First-principles data

| compound | space group | system | theory | remark | volume [Å3/atom] | lab value |
|---|---|---|---|---|---|---|
| Cd3Zn2Se3Te2 | R3m | at 4 GPa | SevenNet-0 (machine-learned potential) | - | 22.5 | - |
| Ga3AlN2As2 | P3m1 | - | MACE-MPA-0 (machine-learned potential) | - | 16.7 | - |
| delta-tungsten carbide | - | (11-20) biaxial strain, ε = -0.75% | DFT (PBEsol) | - | 10.2 | unstrained WC (P-6m2): volume 10.32 Å³/atom (diffraction) |
| Pb2RuTaO6 | P4/mmm | -1% biaxial strain in the (110) plane | PET-OMat-S (machine-learned potential) | - | 13.1 | - |
| Ti4RuFe3 | I4/mmm, No. 139 | under 8 GPa | DFT (PBEsol) | - | 12.4 | - |
| ZrSHCl | R3m | - | rVV10 | - | 17.3 | - |
| ordered WReS2.5Te1.5 | P3m1, No. 156 | (0001) biaxial strain, ε = -1% | r2SCAN+D3(BJ) | - | 19.7 | - |
| Ti2GaN MAX phase | - | +2.25% [0001] uniaxial strain | PET-OMat-S (machine-learned potential) | - | 13.3 | - |
| CoPt | R-3m | at 10 GPa | DFT (r2SCAN) | - | 12.9 | CoPt (P4/mmm) at ambient pressure: volume 13.34 Å³/atom (diffraction) |
| NbV5 | P-3m1 | - | DFT (PBEsol) | - | 13.8 | - |
| Ca2Au4GaGe3 | P-4m2, No. 115 | - | PET-OMat-S (machine-learned potential) | - | 21.1 | - |
| SrGeF6 (strontium hexafluorogermanate) | Fm-3m, No. 225 | - | DFT (PBEsol) | - | 18.6 | - |
| Sn8Ge3Pb5 | Pm, No. 6 | - | DFT (PBEsol) | - | 34.2 | - |
| Bi2Si3O9 | P6_3/m, No. 176 | under 4 GPa | PET-MAD-S 1.6+D3(BJ) (machine-learned potential) | - | 12.8 | - |
| Ba2AgB2O6 | C2/m | - | DFT (r2SCAN) | - | 14.3 | - |
| Ni2VTaO6 | R3, No. 146 | - | DFT (PBEsol) | - | 10.0 | - |
| CaFeGe2 | Cmcm | - | PET-OMat-S (machine-learned potential) | doubtful: it relaxed to a cell whose proportions differ from the given one's by over 8% | 19.3 | - |
| Au4B | R-3m, No. 166 | (0001) biaxial strain, ε = -0.8% | DFT (r2SCAN) | - | 16.2 | - |
| LiMnAs | P4/nmm, No. 129 | (100) biaxial strain, ε = +0.5% | PET-OMat-S (machine-learned potential) | - | 15.8 | unstrained LiMnAs (P4/nmm): volume 18.72 Å³/atom (diffraction) |
| Sc3TiPd4 | I4/mmm, No. 139 | (001) biaxial strain, ε = +1% | DFT (PBEsol) | - | 17.0 | - |
| NiAs-type IrSn | P6_3/mmc, No. 194 | - | DFT (PBEsol) | - | 19.2 | volume 19.05 Å³/atom (diffraction) |
| Ba2WTiO6 | Fm-3m, No. 225 | - | DFT (LDA) | - | 12.5 | - |
| Cs3ReO4 | Imm2, No. 44 | - | DFT (PBEsol) | - | 24.3 | - |
| Nb5Sb | Cmmm | - | PET-MAD-S 1.6 (machine-learned potential) | - | 18.5 | - |
| MgGeTeO6 | P312, No. 149 | - | r2SCAN-L | - | 10.8 | - |
| ordered Zr0.5Ti0.5PdSi | R3m, No. 160 | - | OFR2 | - | 17.4 | - |
| Al6P4SbAs | C222, No. 21 | - | GFN1-xTB (tight binding) | - | 21.9 | - |
| AsS2 | C2, No. 5 | - | r2SCAN+D3(BJ) | - | 23.4 | - |
| TiSn3S4Te4 | C2 | -1.5% biaxial strain in the (100) plane | DFT (r2SCAN) | - | 27.6 | - |
| Hf3V | Cmcm, No. 63 | - | DFT (r2SCAN) | - | 20.0 | - |
| Ti2AlRuN4 | P-6m2 | - | PET-OMat-S (machine-learned potential) | - | 9.7 | - |
| FeGe2 (iron digermanide) | P4/mmm, No. 123 | ferromagnetic | DFT (r2SCAN) | doubtful | 15.3 | - |